| compound | space group | case | functional | result | expt. |
|---|---|---|---|---|---|
| 4H-Ag | P6$_{3}$/mmc | started as P63/mmc | DFT (PBEsol) | volume per atom 16.7 Å³ per atom | volume = 18.04 Å³/atom (diffraction) |
| fluorite-type CoSi2 | Fm-3m | +0.75% uniaxial strain along [001] | GFN1-xTB (tight binding) | lowest optical-branch frequency at the BZ center (negative for an imaginary mode) 297.2 cm^-1 | - |
| RuNi | R-3m | - | DFT (PBE) | basal-plane ρλ 4.453 10⁻¹⁶ Ω m²; c-axis resistivity scaling figure of merit (ρ$_{0λ}$) 4.963 10⁻¹⁶ Ω m² | - |
| BaAlGeH | P3m1 | +2% biaxial strain in the (0001) plane, other dimensions held | BLYP | average electron effective mass 0.08 mₑ | - |